Ni3Te2 (P21/m)
functional: r²SCAN+rVV10
mean atomic volume: 17.0 Å³ per atom
measured: volume 17.41 Å³/atom (diffraction)

CaCO3 (calcium carbonate) (P41)
functional: r2SCAN
mean atomic volume: 12.2 Å³ per atom
measured: CaCO3 (R-3c): volume 12.23 Å³/atom (298 K, diffraction)

Ba3PBr3 (Cmmm)
functional: r2SCAN
mean atomic volume: 40.9 Å³ per atom

Rb2TaNF4 (P4mm)
functional: r²SCAN+rVV10
mean atomic volume: 19.4 Å³ per atom

RaBaHf2O6 (Fm-3m)
functional: r2SCAN
mean atomic volume: 14.8 Å³ per atom

MnRu2P (Fm-3m)
functional: r2SCAN
mean atomic volume: 12.6 Å³ per atom

ScNp2O6 (Immm)
functional: r2SCAN
mean atomic volume: 12.2 Å³ per atom

Cs2PtCl6 (caesium hexachloroplatinate) (Fm-3m)
functional: PBE
mean atomic volume: 33.0 Å³ per atom
measured: volume 29.35 Å³/atom (diffraction)

α-CaAlF5 (C2/c)
functional: HSE06
mean atomic volume: 13.2 Å³ per atom
measured: volume 13.09 Å³/atom (diffraction)

NH4Cl (P-43m)
functional: r2SCAN
mean atomic volume: 9.4 Å³ per atom

Li2GeO3 (P-1)
functional: r2SCAN
mean atomic volume: 10.9 Å³ per atom
measured: Li2GeO3 (Cmc21): volume 10.66 Å³/atom (diffraction)

Nd2BeSb4 (P-4m2)
functional: r²SCAN+rVV10
mean atomic volume: 26.1 Å³ per atom

Br (elemental bromine) (Cmcm)
functional: r²SCAN+D3
mean atomic volume: 31.6 Å³ per atom
measured: Br (Cmce): volume 32.25 Å³/atom (80 K, diffraction)

EuCuScTe3 (Cmcm)
functional: r²SCAN+rVV10
mean atomic volume: 26.8 Å³ per atom

CsPbBi (Imm2)
functional: r2SCAN
mean atomic volume: 44.4 Å³ per atom

BiSc2Se3I3 (Pmmn)
functional: r²SCAN+D4
mean atomic volume: 33.7 Å³ per atom